Calculated properties

Task: estimate the DFT-PBEsol result for Mn_Mo in cubic Ti-Mo compound TiMo in Pm3̄m (1 out of 16).
Answer: DOS within ~0.4 eV of E_F 1.422 states/eV per atom, spin polarization near the Fermi level -2.76 %, total spin moment per cell 1.056 μ_B and largest local magnetic moment (spin contribution) 1.063 μ_B

Q: What does SCAN give for triclinic Sb₈SeSTe₁₀ in P1̄ (remark: doubtful: it includes the strain energy of another functional's geometry)?
A: The enthalpy of mixing ΔH_mix from the C2/m end members Sb₄SeTe₅ and Sb₄STe₅ is 0.523 meV/atom.

Q: What does DFT-PBEsol give for TaNb in P21/m?
A: The theoretical band gap is 0.00 eV.

Task: estimate the PBE+D3(BJ) result for monoclinic yttrium chloride in C2/m.
Answer: E_f -2.44 eV/atom
Experimentally, YCl3 (C2/m) has a formation enthalpy of -2.606 eV/atom (298 K, solution calorimetry in 4 N HX).

Q: What does DFT-PBEsol give for a neutral F interstitial in LiPtF6 in R-3 (32-atom cell)?
A: The DOS within ~0.4 eV of E_F is 0.593 states/eV per atom.

Q: What does HSEsol give for Cl substituting for O in normal spinel Mg2TiO4 in Fd-3m (3.12% Cl)?
A: The theoretical max. energy gap near E_F is 3.566 eV, the theoretical HOMO-LUMO gap is 2.394 eV, the total spin moment per cell is 1 μ_B and the largest local magnetic moment (spin contribution) is 0.614 μ_B.

Q: What does DFT-PBE give for a (110)-oriented cubic W-Fe-Al compound WFe₂Al surface in Fm3̄m (6.2 Å thick film) (remark: not the ground state)?
A: The surface energy σ is 2.48 J/m^2.

Q: What does DFT-PBEsol give for a (001) film of BaLa2HfO6 (about 9 Å thick (on the ordered crystal's own axes), with Y for the outermost La)?
A: The E_vac − E_VBM is 4.84 eV.